non-SCC DFTB (tight binding) gives beta-cristobalite silica (Fd-3m, #227) a V/N of 16.2 Å3/atom. As measured, it has a volume of 15.04 Å³/atom (diffraction).
PBE predicts that CHfNNb (P3m1, #156) has a V/N of 11.9 Å3/atom.
RPBE gives CoPt (Pm-3m, #221) a V/N of 14.0 Å3/atom. In experiments on CoPt (P4/mmm), the volume is 13.34 Å³/atom (diffraction).
PET-OMat-S (machine-learned potential) predicts that Ir2NiPtSi4 (Amm2, #38) (under biaxial strain of -2.4% in the (010) plane) has a V/N of 13.5 Å3/atom.
EAM (force field) gives Mg4Ag3Au (Im-3m) (-1.5% biaxial strain in the (001) plane) a V/N of 19.6 Å3/atom.
rev-vdW-DF2 predicts that Zr2Si3C3Sn2 (R3m) has a V/N of 16.4 Å3/atom.
PBE predicts that Ti (titanium) (I4/mmm, #139) has a V/N of 17.2 Å3/atom. Experimentally, Ti (P63/mmc) has a volume of 17.66 Å³/atom (diffraction).
PBE predicts that RbYOTe (Pmm2) (-0.75% biaxial strain in the (001) plane) has a V/N of 34.4 Å3/atom.
PBE gives hexagonal-diamond Ge (P63/mmc) a V/N of 24.0 Å3/atom. When Ge (Fd-3m) is measured, the volume is 22.63 Å³/atom (diffraction).
r2SCAN gives Ba3O9Ti2Zr (P4mm, #99) a V/N of 13.5 Å3/atom.
MACE-MPA-0 (machine-learned potential) predicts that ordered Hf0.25Zr0.75O2 (P1, #1) has a V/N of 12.2 Å3/atom.
r2SCAN gives Ta (tantalum) (Fm-3m, #225) a V/N of 18.7 Å3/atom. When Ta (P-421m) is measured, the volume is 18.44 Å³/atom (295 K, diffraction).
PBE gives AsInLaZn2 (P4/nmm, #129) a V/N of 22.3 Å3/atom.
LDA predicts that hcp osmium (-2% uniaxial strain parallel to [11-20]) has a V/N of 13.5 Å3/atom. As measured, unstrained Os (P63/mmc) has a volume of 13.99 Å³/atom (diffraction).
PBEsol predicts that B12LaPb (P4/mmm, #123) (under biaxial strain of -1% in the (001) plane) has a V/N of 10.1 Å3/atom.
rev-vdW-DF2 gives Pb6PAs3 (R-3m) a V/N of 34.5 Å3/atom.
rigid-ion Morse (force field) gives ordered Sn0.5Ge0.5O2 (Pmn21, #31) a V/N of 10.6 Å3/atom.
EAM (force field) gives FeCo2Pd (P4/mmm) a V/N of 12.4 Å3/atom.
optB86b-vdW gives B1 zirconium nitride a V/N of 12.0 Å3/atom. In experiments on ZrN (Fm-3m), the volume is 11.99 Å³/atom (diffraction).
PBEsol gives Hg2SSe (R-3m) a V/N of 21.6 Å3/atom.
PBE gives Fe3Ni3Pt (R3m, #160) (under biaxial strain of +2.4% in the (0001) plane) a V/N of 12.6 Å3/atom.
r2SCAN+SOC predicts that MoRu (P-6m2) (+2.4% biaxial strain in the (0001) plane) has a V/N of 15.0 Å3/atom.
PBEsol gives Zn2SnGeO6 (R3) (+1.5% uniaxial strain along [0001]) a V/N of 10.5 Å3/atom.
PET-MAD-S 1.6 (machine-learned potential) predicts that Co2PdNiGe4 (Pm) has a V/N of 13.8 Å3/atom.
PBE+D3(BJ) gives F2IK (R-3m, #166) a V/N of 23.9 Å3/atom.
MACE-MPA-0 (machine-learned potential) predicts that NdO3V (Pm-3m, #221) (P = 3 GPa) has a V/N of 12.0 Å3/atom. Experiment gives NdO3V (Pm-3m) at ambient pressure a volume of 11.77 Å³/atom (diffraction).
vdW-DF2 gives Co3FeMnNi3 (P-4m2, #115) a V/N of 12.2 Å3/atom.
PET-OMat-S (machine-learned potential) gives CuRu7 (P4/mmm, #123) a V/N of 14.0 Å3/atom.
PBEsol predicts that RuCoSi2 (P21) (-2% biaxial strain in the (001) plane) has a V/N of 11.6 Å3/atom.
BLYP predicts that B2 MgY (Pm-3m, #221) has a V/N of 27.9 Å3/atom. Measurements on MgY (Pm-3m) find a volume of 27.20 Å³/atom (diffraction).
CHGNet 0.3.0 (machine-learned potential) predicts that ordered Ba0.5Ca0.5ZrO3 (P4/mmm, #123) has a V/N of 14.9 Å3/atom.
revPBE predicts that ThCr2Si2-type BaPd2As2 (I4/mmm) has a V/N of 22.6 Å3/atom.